Simulation summary

- TiPtSe4 (#12): PBE+D3(BJ) (remark: doubtful: the cell and its end members may not have kept one structure) mixing enthalpy with respect to P-3m1 PtSe2 and P-3m1 TiSe2 99.85 meV atom⁻¹
- NbWMo2S8 (#1), point defect Bi_S (site 6 of 8), sublattice concentration 1/16: GGA-PBEsol (remark: doubtful: it includes the strain energy of another functional's geometry) substitution energy E_sub 1.96 eV
- CaBe2As2 (#164), (11-20) surface plane, 5.8 Å thick: WC electron affinity 3.11 eV
- cubic BAs (F-43m), (110) surface, 20.4 Å film: HSE06@PBE computed E_g (direct) 2.263 eV [measured: bulk BAs (F-43m): smallest direct gap = 4.12 eV (298 K, ellipsometry)]
- Cu, (111) surface plane, 4.2 Å thick: r²SCAN density of states within about 0.2 eV of the Fermi energy 0.336 states/eV per atom
- TiO2(B) (C2/m): GGA-PBE a 12.29 angstrom, b-axis length 3.760 angstrom, lattice constant c 6.626 angstrom, crystallographic density D_x 3.624 g/cm³, mean nearest-neighbor separation 1.864 angstrom, cell angle beta (conventional cell) 107.0 ° [measured: a = 12.197, b = 3.754, c = 6.535 Å (on the paper's own axes), density = 3.73 g/cm³ (TiO2(B), monoclinic)]
- Ge3Si3N8 (Pm), neutral Si vacancy (site 2 of 3), 42-atom cell, from the pure elements: WC (remark: doubtful: it includes the strain energy of another functional's geometry) ΔE_f 11.21 eV
- antiperovskite Ca3SnO (#221): SevenNet-0 (machine-learned potential) G_Hill 30.52 GPa, E_Hill 76.93 GPa, elastic stiffness coefficient c11 87.42 GPa, elastic stiffness coefficient c12 36.52 GPa, elastic stiffness coefficient c44 34.47 GPa, Poisson's ratio ν_H in the Hill approximation 0.260